Hf1 Lu3 N4 [Cmmm, orthorhombic] was studied in r²SCAN, where its atomic volume equals 12.8 Å³/atom.
Hf1 Te8 V1 Zr2 [P2/m, monoclinic] was studied in r²SCAN+D3(BJ), where its atomic volume equals 29.4 Å³/atom.
Al5 Mo1 [P6_322, hexagonal] was studied in GGA-PBEsol, where its atomic volume equals 15.1 Å³/atom. Measurements on it find a volume of 15.43 Å³/atom (diffraction).
Br1 Cl6 Cs1 [C2/m, monoclinic] was studied in OFR2, where its atomic volume equals 32.0 Å³/atom.
Ag2 Hg1 S3 Se1 Sn1 [P1, triclinic] was studied in GGA-PBEsol, where its atomic volume equals 24.8 Å³/atom.
B2 RuAl [Pm-3m, cubic] (biaxially strained by +1.6% in the (110) plane) was studied in HSE, where its atomic volume equals 13.4 Å³/atom. In the lab, unstrained RuAl (Pm-3m) shows a volume of 13.39 Å³/atom (diffraction).
Within HSE, La4 Te3 [R-3m, rhombohedral] is found to have an atomic volume of 36.0 Å³/atom.
Lu1 O4 Ta1 [I4_1/amd, tetragonal] was studied in HSE, where its atomic volume equals 14.3 Å³/atom. When Lu1 O4 Ta1 (P2/c) is measured, the volume is 11.92 Å³/atom (diffraction).
Within GGA-PBEsol, Cd1 Sn5 Te6 [C2/m, monoclinic] is found to have an atomic volume of 30.2 Å³/atom.
Within r²SCAN, Mn1 Ni1 O8 Sb2 [Cmmm, orthorhombic] is found to have an atomic volume of 10.7 Å³/atom.
Within SevenNet-0 (machine-learned potential), Co1 O6 Ru1 Sr2 [C2/m, monoclinic] is found to have an atomic volume of 12.5 Å³/atom.
Within HSE, Cr1 Pt12 Zn3 [P4/mmm, tetragonal] (biaxially strained by -1% in the (001) plane) is found to have an atomic volume of 14.6 Å³/atom.